Calculations on chalcopyrite BeSiAs2 with TASK yield a theoretical difference between the minimum direct gap and the fundamental gap with the TASK functional of 0.03 eV.
With DFT (r2SCAN), we obtain for hexagonal ReMgC2 [P63/mmc, No. 194] (wavelength: 633, thickness: 10) an a* (+ red, − green) of 1, a b* value of -8, a CIE 1976 a,b chroma of 8, a total solar absorptance of a smooth, flat surface of 59 %, a visible light transmission (VLT) at 10 nm film thickness of 53 % and a hyperbolic bandwidth of 0.00 eV.
With DFT (r2SCAN), we obtain for triclinic Al6Be6C3Se5S4 [P1, No. 1] a max. principal κ_L (300 K, BTE, r2SCAN) of 23.21 W m⁻¹ K⁻¹ and an increase in κ_L from natural abundance to isotopically pure at 300 K in r2SCAN of 9.7 %.
Calculations on orthorhombic Ga4In2Er [Cmmm, No. 65] with DFT (r2SCAN) yield a formation energy of -0.2 eV/atom.
Calculations on rhombohedral WScC2 [R-3m, No. 166] with DFT (r2SCAN) yield a 300 K resistivity of 8-nm-wide square nanowires calculated with the r²SCAN functional of 81.7 uOhm cm.
With DFT (r2SCAN), we obtain for rock-salt SnP [Fm-3m] a formation energy of 0.0 eV/atom.
With DFT (r2SCAN), we obtain for tetragonal BiAg2Li3NaSb [P-4m2, No. 115] a formation energy of -0.4 eV/atom.
Calculations on rhombohedral InO4N [R-3, No. 148] with r²SCAN+rVV10 yield a B_0 of 35 GPa.
Calculations on the (1 1 -2) face of triclinic ordered Cs2Te1.5S1.5 [P1, No. 1] with r²SCAN+rVV10 yield a surface energy of 0.3 J/m².
Measurements on Mg3P2 (Pn-3m) find a volume of 20.75 Å³/atom (diffraction). Calculations on trigonal Mg3P2 [P-3m1, No. 164] with r²SCANh yield a volume per atom of 19 Å^3/atom.
As measured, CdTe2 (Pa-3) has a band gap of 1.08 eV (film, indirect gap). Calculations on CdTe2 [R-3m] with hybrid DFT (HSE06) yield a theoretical VBM–CBM gap of 0.0 eV.
With DFT (r2SCAN), we obtain for monoclinic Ti3Y2O9 [P21/c, No. 14] a magnetization M of 0.0 μ_B/atom.
With DFT (r2SCAN), we obtain for orthorhombic AuY3O [Cmcm, No. 63] a volume per atom of 21 Å^3/atom.
With DFT (r2SCAN), we obtain for monoclinic Nb13LiO33 [C2/m, No. 12] a ρ of 4.37 g cm⁻³, an E_hull (compound itself excluded from the hull) of 22 meV per atom and an E_coh of 6.67 eV/atom.
Calculations on tetragonal NiZn2O4 [P4122, No. 91] (temperature: 300) with Boltzmann equation in r²SCAN+U yield a Tr(κ_ph)/3 at 300 K from the phonon Boltzmann equation at the r2SCAN+U level of 14.43 W m⁻¹ K⁻¹, a lattice thermal conductivity along the least conductive direction at 300 K (BTE, r2SCAN+U) of 13.78 W m⁻¹ K⁻¹, a ratio of κ_ph along the most conductive direction to that along the least conductive (300 K, Boltzmann equation, r²SCAN+U) of 1.14, a mean relative phonon linewidth at 300 K (r2SCAN+U) of 1.4 % and an off-diagonal share of the phonon thermal conductivity at 300 K (Hubbard-corrected r2SCAN) of 3 %.
With r²SCAN+rVV10, we obtain for trigonal ordered Na0.25Li2.75P [P3m1, No. 156] a volume per atom of 15 Å^3/atom.
With r²SCAN+U, we obtain for triclinic V2TiCrCa4O12 [P-1, No. 2] a magnetization M of 0.0 μ_B/atom.
With r²SCAN+rVV10, we obtain for tetragonal BiNa4Cs5 [P4/m, No. 83] (remark: the magnetic order is undecided) a largest local moment of 0.09 μ_B, a magnetization of 0.04 T and a magnitude of the spin polarisation of the Fermi-level density of states of 56 %.
With r²SCAN+U+rVV10, we obtain for β-NiO2H2 a magnetization M of 0.0 μ_B/atom.
With PBEsol, with HSE06's band energies, we obtain for tetragonal Al2CuAgS4 [I-42m, No. 121] an acoustic phonon contribution to electron resistivity (to the nearest 5%) of 5 %, an electron momentum scattering time of 71 fs, an electron mobility along the highest-mobility axis (full matrix elements) of 500 cm²/Vs, a magnitude of the thermoelectric power α for electron doping of 10¹⁸ cm⁻³ within that model of 270 uV/K, a HSE06 electron DOS effective mass of 0.25 m_e and an electron mobility perpendicular to the c axis in a tetragonal, trigonal or hexagonal crystal of 500 cm²/Vs.
Calculations on ZnNiO3 [R-3] with r²SCAN+U yield a volume per atom of 9 Å^3/atom.
Calculations on the (1 0 2) face of orthorhombic ReTaB [Pmma, No. 51] with DFT (r2SCAN) yield a work function Φ of 4.6 eV.
With DFT (r2SCAN), we obtain for orthorhombic ZnNH2F [Pna21, No. 33] a theoretical min. direct gap of 3.63 eV.
Calculations on cubic Zn3Be4B12 [Pm-3n, No. 223] with DFT (r2SCAN) yield a volume per atom of 9 Å^3/atom.